Crystal, Symmetry, Case, Theory, Remark, Result, experimental value
orthorhombic Fe-Pt-Ni compound Fe₂PtNi₉, Cmmm, -, PBEsol, -, volume 11.0 Å³ per atom, -
monoclinic Mg-Au-Cu compound MgAu₃Cu, C2/c, "neutral Au_Mg, simulation box of 30 atoms", PBEsol, -, density of states within about 0.4 eV of the Fermi level 0.293 states/eV per atom, -
MnFe2Pt4Ni4, Immm, -, r²SCAN, -, formation energy -0.26 eV per atom, -
Ra2CuPoO6, Fm-3m, "Sb substituting for Po, 1 in 4", r²SCAN, -, density of states within about 0.4 eV of the Fermi level 0.344 states/eV per atom, -
tetragonal Mn-Pd-Ag compound MnPd₁₄Ag, P4/mmm, "neutral Ag_Pd (site 2 of 5), simulation box of 32 atoms", r2SCAN+rVV10, -, density of states within about 0.4 eV of the Fermi level 1.035 states/eV per atom; spin polarisation near the Fermi level -19.73 %; net spin moment of the cell 16.29 μB; largest spin moment on one atom 4.297 μB, -
coesite (silicon(IV) oxide), C2/c, "Bi_Si (site 2 of 2), site fraction 1/8", r2SCAN+rVV10, -, net spin moment of the cell 1 μB; largest spin moment on one atom 0.236 μB, -
monoclinic KMnF₂Cl₂, C2/m, "neutral V_K, simulation box of 24 atoms", r2SCAN+rVV10, not the ground state, net spin moment of the cell 15 μB; largest spin moment on one atom 3.252 μB, -
CuIn, I4/m, "(100) surface, 14.1 Å film", r²SCAN, -, mean distance to the nearest neighbour 2.585 Å; distance between the film's outermost nuclei 12.68 Å; shortest distance between two atoms 2.450 Å, -
MnSnSb2O8, Cmmm, "neutral O interstitial, 24-atom cell", r²SCAN, not the ground state, density of states within about 0.4 eV of the Fermi level 0.131 states/eV per atom; spin polarisation near the Fermi level 87.28 %; net spin moment of the cell 9.825 μB; largest spin moment on one atom 4.200 μB, -
ScHf5N5, P-1, "P substituting for N (site 2 of 3), 1 in 15", HSE06, -, density of states within about 0.4 eV of the Fermi level 0.264 states/eV per atom, -
orthorhombic barium bismuth oxide BaBi₂O₆(010) slab, Fddd, thickness t = 6.1 Å, HSE06, -, mean distance to the nearest neighbour 2.089 Å; distance between the film's outermost nuclei 4.566 Å; shortest distance between two atoms 1.940 Å, -
In2TeSe, P-6m2, -, PBEsol+D3, -, calculated gap between filled and empty levels 0.000 eV, -
LaPO4, P6222, "Sn substituting for P, 1 in 6", HSE06, "doubtful: the run may have ended in a false, metastable or unconverged electronic or spin state", calculated widest gap near the Fermi level 5.207 eV; calculated gap between filled and empty levels 0.000 eV, undoped LaPO4 (P21/c): optical gap = 8.0 eV (host exciton creation energy near 10 K)
Co2Zn2Ga, P4/mbm, -, r²SCAN, -, lowest optical phonon at the zone centre (negative if imaginary) 89.66 cm⁻¹, -
tetragonal vanadium cobalt silicide VCo₃Si₅, I-4m2, "neutral Oᵢ, simulation box of 36 atoms", PBEsol, -, density of states within about 0.4 eV of the Fermi level 0.325 states/eV per atom, -
tetragonal In₂TeS₄(100) slab, I4/m, thickness t = 10.9 Å, HSE06, -, ionization energy 6.72 eV, -
monoclinic titanium vanadium sulfide TiVS₃, P2₁/m, -, WC, doubtful: it includes the strain energy of another functional's geometry, formation energy -1.38 eV per atom, -
monoclinic cesium lithium cadmium oxide CsLiCd₃O₄(010) slab, Cm, thickness t = 7.5 Å, PBEsol+D3(BJ), doubtful: it includes the strain energy of another functional's geometry, surface energy 1.03 J/m², -
Nb2Co7, -, "(001) film, about 12 Å thick, with Ni for the outermost Co", r²SCAN, doubtful, magnetic moment 0.89 μB per atom, -
LaCoGeN, P4/nmm, "(100) surface, 7.6 Å film", HSE06, -, density of states within about 0.2 eV of the Fermi level 0.240 states/eV per atom, -
La3Bi2Se, -, "(10-10) film, about 12 Å thick (on the ordered crystal's own axes), with As for the outermost Bi", r²SCAN, -, work function 2.95 eV, -
cubic magnesium beryllium mercury sulfide MgBeHg₆S₈, F-43m, -, HSE12, -, calculated band gap 1.71 eV, -
ilmenite-type nickel titanium trioxide(11-20) slab, -, thickness t = 10.0 Å, r2SCAN+rVV10, not the ground state, electron affinity 5.06 eV, -
orthorhombic LaMn₂SiN(100) slab, Cmcm, thickness t = 3.8 Å, N12, not the ground state; doubtful: it includes the strain energy of another functional's geometry, surface energy 1.96 J/m², -